Calculated properties

[PET-OMat-S (machine-learned potential)] iron rhenium sulfide (FeReS4) (P2/m): average volume per atom = 15.0 Å3/atom
[PET-OMat-S (machine-learned potential)] cobalt nickel boride (CoNiB2) (Pmn21): average volume per atom = 7.9 Å3/atom
[GGA-PBE] T′-La2PdO4, under 8 GPa pressure: average volume per atom = 14.2 Å3/atom [observed: La2PdO4 (I4/mmm) at ambient pressure: volume = 14.82 Å³/atom (diffraction)]
[MACE-MPA-0 (machine-learned potential)] YNbN2S (P-6m2): average volume per atom = 15.2 Å3/atom
[GGA-PBE] palladium silicide (Pd2Si) (Fm-3m): average volume per atom = 15.7 Å3/atom [observed: Pd2Si (P-62m): volume = 13.94 Å³/atom (diffraction)]
[GGA-PBE] lanthanum nickel germanide (LaNi9Ge4) (I4/mcm): average volume per atom = 13.4 Å3/atom
[PET-OMat-S+D3(BJ) (machine-learned potential)] aluminum tantalum oxide (AlTaO4) (C2/m), uniaxial [010] strain of -1%: average volume per atom = 11.9 Å3/atom [observed: unstrained AlTaO4 (C2/m): volume = 11.73 Å³/atom (diffraction)]
[GGA-PBE] CrN (I4/mmm): average volume per atom = 8.9 Å3/atom [observed: CrN (Fm-3m): volume = 8.92 Å³/atom (diffraction)]
[revTPSS] ordered Cd0.5Zn0.5O (R3m): average volume per atom = 14.2 Å3/atom
[rigid-ion Morse (force field)] GeSi3O8 (P2/m), +1% biaxial strain in the (010) plane: average volume per atom = 8.7 Å3/atom
[PBE+U] barium titanium chromium oxide (Ba5Ti4CrO15) (Cmmm): average volume per atom = 13.0 Å3/atom
[PET-MAD-S 1.6 (machine-learned potential)] ordered Ge0.125Si0.875 (Cm), under 2 GPa pressure: average volume per atom = 20.0 Å3/atom
[PET-OMAD-S (machine-learned potential)] Al3Ga3N4As2 (Amm2), at 5 GPa: average volume per atom = 14.0 Å3/atom
[PET-OMat-S (machine-learned potential)] NbVO5 (Pmn21), -1% uniaxial strain along [010]: average volume per atom = 13.7 Å3/atom
[GGA-PBEsol] W2Mo2BP (P21): average volume per atom = 13.8 Å3/atom
[GGA-PBEsol] Ta3Mo5 intermetallic (Pmmm), (010)-plane biaxial strain: -1.5%: average volume per atom = 15.9 Å3/atom
[MACE-MPA-0 (machine-learned potential)] Fe2CoPt3Ni2 intermetallic (Pmm2), (001)-plane biaxial strain: +1%: average volume per atom = 13.3 Å3/atom
[GGA-PBE] Y2RhZn intermetallic (P4/mmm), (001)-plane biaxial strain: -1.5%: average volume per atom = 21.3 Å3/atom
[MACE-MPA-0 (machine-learned potential)] Ga5Al2SbAs6 (R3m), under 4 GPa pressure: average volume per atom = 23.2 Å3/atom
[CHGNet 0.3.0 (machine-learned potential)] yttrium titanium oxide (YTiO3) (Pm-3m): average volume per atom = 11.8 Å3/atom [observed: YTiO3 (Pnma): volume = 11.55 Å³/atom (293 K, diffraction)]
[GGA-PBEsol] gold selenide (Au3Se2) (P-421m): average volume per atom = 21.8 Å3/atom
[PET-OMat-S+D3(BJ) (machine-learned potential)] indium gallium aluminum nitride (InGaAlN3) (Cm): average volume per atom = 12.4 Å3/atom
[LDA] MgSO4 (Cmcm): average volume per atom = 10.7 Å3/atom [observed: volume = 11.03 Å³/atom (300 K, diffraction)]
[GGA-PBEsol] ordered ZnSe0.5S0.5 (P3m1), uniaxial [11-20] strain of +2%: average volume per atom = 20.9 Å3/atom